Fe3Pt5 (Pm) | WC | density of states within about 0.2 eV of the Fermi energy 0.915 states/eV per atom | spin polarisation near the Fermi level -26.35 % | highest spin moment of any atom 2.951 μ_B
monoclinic VPtSe4 (C2/m, No. 12) | vdW-DF-cx | density of states within about 0.2 eV of the Fermi energy 0.411 states/eV per atom | spin polarisation near the Fermi level 64.09 % | highest spin moment of any atom 1.415 μ_B
A15 V$_3$Pb (Pm$\bar{3}$n), -0.8% uniaxial strain along [111] | LDA (VWN) | density of states within about 0.2 eV of the Fermi energy 1.399 states/eV per atom
Hf$_2$ZrMoN$_4$ (P3m1), at 5 GPa | PBEsol | density of states within about 0.2 eV of the Fermi energy 0.393 states/eV per atom
Te (Pm-3m), +1.12% shear strain between [100] and [001] | r2SCAN | density of states within about 0.2 eV of the Fermi energy 0.544 states/eV per atom | Fermi velocity averaged over the Fermi surface 16.11 10⁵ m/s | E$_{strained}$ − E$_{unstrained}$ 0.029 meV atom⁻¹ | shear stress σ$_s$ 0.037 GPa
Li$_2$TaNbSe$_6$ (P4/m), at 6 GPa | PBE | density of states within about 0.2 eV of the Fermi energy 0.258 states/eV per atom
NbVO$_4$ (I$\bar{4}$m2), at 5 GPa | PBEsol | density of states within about 0.2 eV of the Fermi energy 0.528 states/eV per atom | spin polarisation near the Fermi level 86.92 %
CsCl-type TiAu | WC | density of states within about 0.2 eV of the Fermi energy 1.249 states/eV per atom | Fermi velocity averaged over the Fermi surface 2.749 10⁵ m/s | spin polarisation near the Fermi level 25.52 % | highest spin moment of any atom 0.782 μ_B; vs experiment: TiAu (orthorhombic Pmma): ordered moment = 0.15 μB (for Ti, neutron diffraction)
Gd$_2$CuO$_4$ (I4/mmm) | PBEsol (remark: doubtful) | density of states within about 0.2 eV of the Fermi energy 0.109 states/eV per atom | spin polarisation near the Fermi level 10.22 %
TaTiN$_2$ (P$\bar{6}$m2) | PBE | density of states within about 0.2 eV of the Fermi energy 0.670 states/eV per atom | Fermi velocity averaged over the Fermi surface 2.471 10⁵ m/s
RuAl2 (P-3m1), on the lattice of CoAl2 | PBE | density of states within about 0.2 eV of the Fermi energy 0.615 states/eV per atom | Fermi velocity averaged over the Fermi surface 4.887 10⁵ m/s
BaSrRu$_2$O$_6$ (P4/mmm) | LDA | density of states within about 0.2 eV of the Fermi energy 0.671 states/eV per atom | spin polarisation near the Fermi level 10.65 % | highest spin moment of any atom 1.007 μ_B
Ir$_2$ZnSi$_2$ (P$\bar{3}$m1) | optB88-vdW | density of states within about 0.2 eV of the Fermi energy 0.314 states/eV per atom
NbTaV2Si4 (Pmmm) | PBE | density of states within about 0.2 eV of the Fermi energy 0.588 states/eV per atom
Hf$_2$CoNi$_2$Si$_4$ (Imm2), at 5 GPa | SCAN | density of states within about 0.2 eV of the Fermi energy 0.579 states/eV per atom
RuMoN$_2$ (P$\bar{6}$m2), on the lattice of TiMoN2 | PBE | density of states within about 0.2 eV of the Fermi energy 0.810 states/eV per atom | Fermi velocity averaged over the Fermi surface 3.260 10⁵ m/s
Sc$_4$CN$_3$ (Pm$\bar{3}$m) | PBE | density of states within about 0.2 eV of the Fermi energy 0.236 states/eV per atom
Ti$_3$Zn (Pmm2), +1.5% biaxial strain in the (001) plane | PBEsol | density of states within about 0.2 eV of the Fermi energy 1.055 states/eV per atom | Fermi velocity averaged over the Fermi surface 1.468 10⁵ m/s | E$_{strained}$ − E$_{unstrained}$ 3.185 meV atom⁻¹ | average in-plane stress (tensile positive) 2.872 GPa
MoReTe$_4$ (P$\bar{6}$m2) | rev-vdW-DF2 | density of states within about 0.2 eV of the Fermi energy 0.624 states/eV per atom | spin polarisation near the Fermi level 13.73 % | highest spin moment of any atom 0.336 μ_B
NbW$_2$Mo$_3$ (C2/m), -0.8% biaxial strain in the (001) plane | LDA | density of states within about 0.2 eV of the Fermi energy 0.479 states/eV per atom | E$_{strained}$ − E$_{unstrained}$ 3.647 meV atom⁻¹ | average in-plane stress (tensile positive) -4.347 GPa
PtNi$_3$ (Pmmm), +2.4% uniaxial strain along [010] | MS2 (remark: doubtful: the cells may be in different spin or electronic states, so their differences needn't come from the stated change) | density of states within about 0.2 eV of the Fermi energy 0.897 states/eV per atom | Fermi velocity averaged over the Fermi surface 3.358 10⁵ m/s | spin polarisation near the Fermi level -63.50 % | highest spin moment of any atom 0.835 μ_B
WTiO$_4$ (Cmmm), +4.5% shear strain between [010] and [100] | PBE | density of states within about 0.2 eV of the Fermi energy 0.640 states/eV per atom | E$_{strained}$ − E$_{unstrained}$ 3.200 meV atom⁻¹ | shear stress σ$_s$ 2.198 GPa
TiOs (Pm$\bar{3}$m), on the lattice of HfOs | PBE | density of states within about 0.2 eV of the Fermi energy 0.196 states/eV per atom | Fermi velocity averaged over the Fermi surface 6.103 10⁵ m/s | directionally averaged bare plasma frequency 3.463 eV | direction-averaged resistivity scaling figure of merit (ρ$_{0λ}$) 26.80 10⁻¹⁶ Ω m²
Mg$_2$ScPO$_2$ (I4/mmm), at 8 GPa | r2SCAN | density of states within about 0.2 eV of the Fermi energy 0.014 states/eV per atom
VTe$_2$, sheet | LDA (remark: doubtful) | density of states within about 0.2 eV of the Fermi energy 0.854 states/eV per atom | spin polarisation near the Fermi level -8.54 %
InAl$_3$N$_3$As (P3m1), on the lattice of InGa3N3As | PBE (remark: doubtful: the k-mesh, or the interpolation on it, may be too coarse) | density of states within about 0.2 eV of the Fermi energy 0.127 states/eV per atom
AgAlOSe (Pmm2), at 1 GPa | r2SCAN+D3(BJ) (remark: doubtful) | density of states within about 0.2 eV of the Fermi energy 0.126 states/eV per atom
SnCdS$_2$ (P4mm), on the lattice of SnZnS2 | LDA (remark: doubtful) | density of states within about 0.2 eV of the Fermi energy 0.201 states/eV per atom
VAsBr, sheet, on the lattice of TaAsBr | PBEsol | density of states within about 0.2 eV of the Fermi energy 0.888 states/eV per atom | spin polarisation near the Fermi level -33.55 % | highest spin moment of any atom 0.362 μ_B
trigonal Hg2AsBr (P3m1, No. 156) | PBE | density of states within about 0.2 eV of the Fermi energy 0.147 states/eV per atom
Pb$_2$In (I4/mmm) | SCAN | density of states within about 0.2 eV of the Fermi energy 0.510 states/eV per atom | Fermi velocity averaged over the Fermi surface 12.44 10⁵ m/s
Si$_2$Ni (Fm$\bar{3}$m) | LDA | density of states within about 0.2 eV of the Fermi energy 0.295 states/eV per atom | Fermi velocity averaged over the Fermi surface 6.775 10⁵ m/s